MACE-MPA-0 (machine-learned potential) predicts that Na2Li2SrP2 in R-3m has a lowest q = 0 optical phonon frequency ν_opt (minus sign if imaginary) of 93.79 cm^-1.

DFT-r2SCAN predicts that CaAgSb in P63mc has a volume per atom of 25.1 Å3/atom. In experiments on CaAgSb (Pnma), the volume is 24.75 Å³/atom (diffraction).

DFT-HSE06 gives ordered AlP0.8Sb0.2 in I-4 an enthalpy of formation of -0.62 eV atom⁻¹.

TASK predicts that YZnPO in P4/nmm has a theoretical electronic band gap of 2.06 eV.

PBEsol+D3(BJ) gives ordered ZnS0.25Te0.75 in R3m a volume per atom of 24.8 Å3/atom.

DFT-r2SCAN predicts that MoPt2 in Immm (-3% uniaxial strain along [010]) has a volume per atom of 15.0 Å3/atom. In the lab, unstrained MoPt2 (Immm) shows a volume of 15.06 Å³/atom (diffraction).

DFT-r2SCAN gives NaZrAsO5 in C2/c a density of 4.112 g/cm3, a ⟨dNN⟩ of 1.837 Å, a lattice constant a of 7.015 Å, a lattice parameter b of 9.042 Å, a length of lattice vector c of 7.524 Å and a β (conventional cell) of 114.4 deg.

DFT-HSE06 gives Cu2B2S3Se in C2 (+1% biaxial strain in the (001) plane) a theoretical electronic band gap of 2.63 eV.

DFT-PBEsol predicts that magnesium hafnate (MgHfO3) in R-3 has a stiffness matrix element C44 of 71.14 GPa, a maximum phonon frequency at Γ (simulation cell) of 659.9 cm^-1, a polycrystalline Poisson's ratio ν (Hill average) of 0.286, a longitudinal sound velocity vl (polycrystalline) of 5.952 km s⁻¹, a transverse elastic wave velocity in the polycrystal of 3.257 km s⁻¹ and an elastic-constant Debye temperature TD of 480.1 K.

r2SCAN+D3(BJ)-ATM+SOC gives Sn3S3Se2Te in R3 a theoretical smallest direct gap of 1.025 eV.

DFT (LDA) predicts that PdNiSn2 in P4/mmm has an average DOS within approximately ±0.2 eV of the Fermi level of 0.516 states/eV per atom and a ⟨vF⟩ of 6.366 10⁵ m/s.

DFT-PBEsol predicts that CoAs2 in P21/c (remark: doubtful: the gap is so narrow that the bands may be crossed or inverted) has a theoretical electronic band gap of 0.13 eV. Measurements on it find a band gap of 0.35 eV (thermal gap, approximate).

DFT-r2SCAN gives Ag2SnGeCl6 in R3 an effective mass of electrons of 1.18 m0.

MACE-MPA-0 (machine-learned potential) gives BiNbO4 in Cm (remark: without LO-TO splitting) a highest phonon wavenumber at q = 0 (without LO–TO splitting) of 713 cm^-1. Experiment gives BiNbO4 (Pnna) a highest zone-centre phonon of 894 cm⁻¹ (powder, Raman scattering at room temperature).

DFT-PBEsol gives LiInZrSe3 in P21/m a lowest q = 0 optical phonon frequency ν_opt (minus sign if imaginary) of 36.73 cm^-1.

DFT-PBEsol gives TaNbV2C2 in P3m1 an ab-plane ρ × λ of 26.71 10⁻¹⁶ Ω m², a ρ0λ along c of 26.25 10⁻¹⁶ Ω m², a polycrystalline Poisson's ratio ν (Hill average) of 0.332, a longitudinal sound velocity vl (polycrystalline) of 6.310 km s⁻¹, a transverse elastic wave velocity in the polycrystal of 3.164 km s⁻¹ and an elastic-constant Debye temperature TD of 458.9 K.